First-principles data

r²SCAN predicts that PtCu₆ (space group R3̄m, #166) has a density of states within about 0.2 eV of the Fermi level of 0.314 states/eV per atom.
r²SCAN predicts that ZrPd₃Si₃Ge (space group Pm, #6) has a density of states within about 0.2 eV of the Fermi level of 0.358 states/eV per atom.
PBE+D3(BJ) gives AuBr (space group Fm3̄m, #225) a density of states within about 0.2 eV of the Fermi level of 0.399 states/eV per atom and a mean Fermi velocity of 4.555 10⁵ m/s.
AM05 gives NbTi₃Si₂Ge₂ (space group Pmmm, #47) (remark: doubtful: the k-mesh, or the interpolation on it, may be too coarse) a density of states within about 0.2 eV of the Fermi level of 0.616 states/eV per atom.
PBE predicts that Nb₃CrCN₂ (space group I4mm, #107) (at 6 GPa) has a density of states within about 0.2 eV of the Fermi level of 0.590 states/eV per atom, a spin polarisation near the Fermi level of 23.68 % and a largest spin moment on one atom of 2.076 μB.
PBEsol gives RuPdGe (space group P4/nmm, #129) a density of states within about 0.2 eV of the Fermi level of 1.269 states/eV per atom.
PBE gives In₂PSb (space group R3m, #160) (at 3 GPa) (remark: doubtful) a density of states within about 0.2 eV of the Fermi level of 0.053 states/eV per atom.
r²SCAN predicts that Cu₂CoSiTe₄ (space group I4̄2m, #121) (remark: not the ground state) has a density of states within about 0.2 eV of the Fermi level of 0.212 states/eV per atom, a spin polarisation near the Fermi level of -34.66 % and a largest spin moment on one atom of 2.203 μB.
optB88-vdW predicts that ScCd (space group Pm3̄m, #221) (on the lattice of ScAg) has a density of states within about 0.2 eV of the Fermi level of 1.096 states/eV per atom, a mean Fermi velocity of 3.108 10⁵ m/s, a shear modulus (Hill average) of 40.78 GPa, a Young's modulus (Hill average) of 108.4 GPa, an elastic constant C11 of 127.5 GPa and an elastic constant C12 of 95.04 GPa.
LDA gives a two-dimensional structure of TaSe₂ a density of states within about 0.2 eV of the Fermi level of 0.604 states/eV per atom.
PBEsol predicts that fluorite-type NiSi₂ (-1.6% biaxial strain in the (110) plane) has a density of states within about 0.2 eV of the Fermi level of 0.294 states/eV per atom, a mean Fermi velocity of 6.401 10⁵ m/s, an energy relative to the unstrained cell of 5.324 meV/atom and a mean in-plane stress, positive in tension of -4.179 GPa.
Measurements on PtFe3 (Pm-3m) find an ordered moment of 2.7 μB (ordered fcc, for Fe). WC predicts that L12 PtFe₃ has a density of states within about 0.2 eV of the Fermi level of 1.148 states/eV per atom, a mean Fermi velocity of 3.083 10⁵ m/s, a spin polarisation near the Fermi level of -54.54 % and a largest spin moment on one atom of 2.736 μB.
PBE predicts that Hf₂Ti₃N₅ (space group R3̄m, #166) (-1% uniaxial strain along [0001]) has a density of states within about 0.2 eV of the Fermi level of 0.401 states/eV per atom, an energy relative to the unstrained cell of 1.174 meV/atom and a uniaxial stress, positive in tension of -3.562 GPa.
WC predicts that Co₂PdNi₃ (space group P3m1, #156) has a density of states within about 0.2 eV of the Fermi level of 1.208 states/eV per atom, a spin polarisation near the Fermi level of -72.06 % and a largest spin moment on one atom of 1.800 μB.
PBEsol predicts that CsCl-type ScPd has a density of states within about 0.2 eV of the Fermi level of 0.672 states/eV per atom and a mean Fermi velocity of 6.270 10⁵ m/s.
LDA predicts that NiCuAl₂ (space group P4/mmm, #123) (-4.5% biaxial strain in the (110) plane) has a density of states within about 0.2 eV of the Fermi level of 0.230 states/eV per atom, a mean Fermi velocity of 9.094 10⁵ m/s, an energy relative to the unstrained cell of 56.56 meV/atom and a mean in-plane stress, positive in tension of -18.63 GPa.
vdW-DF-C09 predicts that AuCuO₄ (space group Amm2, #38) (at 4 GPa) has a density of states within about 0.2 eV of the Fermi level of 0.574 states/eV per atom.
GFN1-xTB (tight binding) predicts that B4N3As (space group Pmm2) (remark: doubtful: it relaxed to a cell whose proportions differ from the given one's by over 8%) has a density of states within about 0.2 eV of the Fermi level of 0.139 states/eV per atom.
r²SCAN gives NaCl-type MoN a density of states within about 0.2 eV of the Fermi level of 0.842 states/eV per atom.
optB88-vdW gives Cu₂NF (space group P4̄m2, #115) a density of states within about 0.2 eV of the Fermi level of 0.338 states/eV per atom and a mean Fermi velocity of 3.356 10⁵ m/s.
PBEsol predicts that CrTi₂HfN₄ (space group P2/m, #10) has a density of states within about 0.2 eV of the Fermi level of 0.478 states/eV per atom, a spin polarisation near the Fermi level of 8.21 % and a largest spin moment on one atom of 2.119 μB.
GFN1-xTB (tight binding) predicts that Ge (space group Ia-3) (+1.5% biaxial strain in the (110) plane) has a density of states within about 0.2 eV of the Fermi level of 0.182 states/eV per atom, an energy relative to the unstrained cell of 3.637 meV/atom and a mean in-plane stress, positive in tension of 1.645 GPa.
PBEsol predicts that BaY₂Zr (space group P6̄m2, #187) (+0.5% uniaxial strain along [1-100]) has a density of states within about 0.2 eV of the Fermi level of 1.355 states/eV per atom, an energy relative to the unstrained cell of 0.092 meV/atom and a uniaxial stress, positive in tension of 0.231 GPa.
PBEsol predicts that AgCuAl3 (space group P3m1) has a density of states within about 0.2 eV of the Fermi level of 0.289 states/eV per atom.
LDA predicts that InAl₂N₂As (space group I4̄m2, #119) has a density of states within about 0.2 eV of the Fermi level of 0.170 states/eV per atom.
LDA predicts that Sn₃ZnO₄ (space group Pm3̄m, #221) has a density of states within about 0.2 eV of the Fermi level of 0.216 states/eV per atom.
When Pd (Fm-3m) is measured, the shear modulus is 48 GPa (fcc, 293 K), the Young's modulus is 117 GPa (fcc) and the Poisson's ratio is 0.39 (polycrystal, 295 K). PBEsol predicts that Pd has a density of states within about 0.2 eV of the Fermi level of 2.130 states/eV per atom, a mean Fermi velocity of 2.960 10⁵ m/s, a shear modulus (Hill average) of 54.40 GPa, a Young's modulus (Hill average) of 150.0 GPa, an energy relative to the hcp structure of -40.25 meV/atom and a Poisson's ratio (Hill average) of 0.379.
PBE predicts that GeTiCSn (space group Pmm2, #25) (+0.5% biaxial strain in the (001) plane) has a density of states within about 0.2 eV of the Fermi level of 0.648 states/eV per atom, an energy relative to the unstrained cell of 0.284 meV/atom and a mean in-plane stress, positive in tension of 0.434 GPa.
PBE predicts that YGaS₂H₂ (space group Pmm2, #25) has a density of states within about 0.2 eV of the Fermi level of 0.360 states/eV per atom.
PBE+D3(BJ) gives In₂BSb₃ (space group Imm2, #44) (-2.4% uniaxial strain along [001]) a density of states within about 0.2 eV of the Fermi level of 0.084 states/eV per atom, an energy relative to the unstrained cell of 2.830 meV/atom and a uniaxial stress, positive in tension of -1.308 GPa.
optB88-vdW gives Pb2SiC (space group Pmm2) (-3.6% uniaxial strain along [001]) a density of states within about 0.2 eV of the Fermi level of 0.352 states/eV per atom and a mean Fermi velocity of 8.855 10⁵ m/s.
PBE predicts that LaPtGe (space group I41md) has a density of states within about 0.2 eV of the Fermi level of 0.630 states/eV per atom.